formula; symmetry; system; experiment; functional; remark; result
Mg-Cu-Zn compound MgCu2Zn4; R-3m, rhombohedral; (0001) facet, 12.4 Å thick film; -; HISS; -; calculated bandgap 0.0 eV
Nb-Ru compound Nb4Ru; C2/m, monoclinic; -; Nb0.8Ru0.2 (alloy, Im-3m): Debye temperature = 330 K; GGA-PBEsol; -; Debye characteristic temperature from elastic data 369.6 K
wurtzite-stannite copper cadmium tin sulfide; -; P incorporated on the S sublattice (site 2 of 3), dopant: P, 12.5%; -; DFT-LDA; -; calculated HOMO-LUMO gap 0.000 eV
Fe-Ir compound Fe5Ir7; Cmmm, orthorhombic; -; -; optB88-vdW; not the ground state; net spin moment 1.0 μB per atom
MgCd5SeTe5; Pm; As substituting for Te (site 1 of 5), 1 in 10; -; HSE; doubtful: the run may have ended in a false, metastable or unconverged electronic or spin state; "calculated widest DOS gap near the Fermi level E_F 1.382 eV; calculated HOMO-LUMO gap 0.000 eV"
Nb-Rh compound NbRh; P4/mmm, tetragonal; Mn incorporated on the Rh sublattice, 1 of 16 replaced; -; HISS; doubtful; net μ_spin per cell 2.324 Bohr magnetons
Sn3Si5C3Ge5; Pm, monoclinic; P incorporated on the Ge sublattice (site 1 of 5), 1 of 10 replaced; -; PET-MAD-S 1.6 (machine-learned potential); -; substitution energy -0.4 eV
Mg-Ru-Pt compound Mg2RuPt9; P4/mmm, tetragonal; Ir incorporated on the Pt sublattice (site 3 of 4), 1 of 18 replaced; -; OFR2; -; density of states within about 0.4 eV of the Fermi energy 0.954 states/eV per atom
Mg-In-Sn compound Mg7InSn2; I4/mmm, tetragonal; -; -; DFT-LDA; -; density of states within about 0.2 eV of the Fermi energy 0.252 states/eV per atom
Ag2CuAlSe4 (silver copper aluminum selenide); I-4, tetragonal; neutral Ag vacancy defect (site 1 of 2), 32-atom host supercell, chemical potentials taken from the elemental phases; -; SOGGA; doubtful: it includes the strain energy of another functional's geometry; energy of formation 1.3 eV
Y-Pd-Zn-Ga compound YPd2ZnGa2; P-3m1, trigonal; (11-20) facet, 8.5 Å thick film; -; optPBE-vdW; doubtful; density of states within about 0.2 eV of the Fermi energy 0.487 states/eV per atom
Cs2KZrOF5; I4mm, tetragonal; neutral H at an interstitial site, 30 atoms per supercell; -; r²SCAN; -; "net μ_spin per cell 0.998 Bohr magnetons; maximum spin magnetic moment on a single atom 0.642 Bohr magnetons"
V10MnCuSi4; I-42m; -; -; GAM; doubtful: it includes the strain energy of another functional's geometry; mixing enthalpy with respect to P-4m2 V5MnSi2 and P-4m2 V5CuSi2 -6.642 meV per atom
BaAu4As2 (barium gold arsenide); -; (100)-oriented film, thickness ≈ 12 Å, indices referred to the ordered cell; -; rev-vdW-DF2; -; density of states within about 0.2 eV of the Fermi energy 0.325 states/eV per atom
Sn3GeSi2; Cm; -; -; rMS-RPBEl; -; density of states within about 0.2 eV of the Fermi energy 0.034 states/eV per atom
Li4SnPbI8 (lithium tin lead iodide); P-1, triclinic; -; -; r²SCAN; -; electron effective mass 0.31 m_0
Cd2GeSiP4; I-4, tetragonal; Bi incorporated on the Cd sublattice (site 2 of 2), 1 of 10 replaced; -; HSE; -; substitution energy 2.7 eV
Ga4NPAs2; Amm2; neutral As-on-Ga antisite (next to 2 As and 2 P), 32-atom cell; -; r²SCAN+D4; -; "calculated widest DOS gap near the Fermi level E_F 0.317 eV; calculated HOMO-LUMO gap 0.317 eV"
Heusler HfPd2Sn; -; (110) facet, 9.2 Å thick film; -; optB88-vdW; doubtful: it includes the strain energy of another functional's geometry; specific surface energy 1.3 J/m²
Fe-Ga compound Fe5Ga; C2/m, monoclinic; In incorporated on the Ga sublattice, 1 of 4 replaced; -; MACE-MPA-0 (machine-learned potential); -; substitution energy 1.4 eV
KGeO6I; P312, trigonal; neutral I-on-Ge antisite, 54 atoms per supercell; -; CAM-B3LYP; doubtful; net μ_spin per cell 1 Bohr magnetons
Ge13Si; R3, rhombohedral; Sn incorporated on the Ge sublattice (site 5 of 5), 1 of 52 replaced; -; GGA-PBEsol; -; substitution energy 0.3 eV
Ca5ZnO6 (calcium zinc oxide); C2/m, monoclinic; (010) facet, 10.0 Å thick film; -; rigid-ion Morse (force field); -; specific surface energy 1.4 J/m²
Bi2O2Se; I4/mmm; -; volume = 18.49 Å³/atom (diffraction); HSE; -; volume 18 Å^3/atom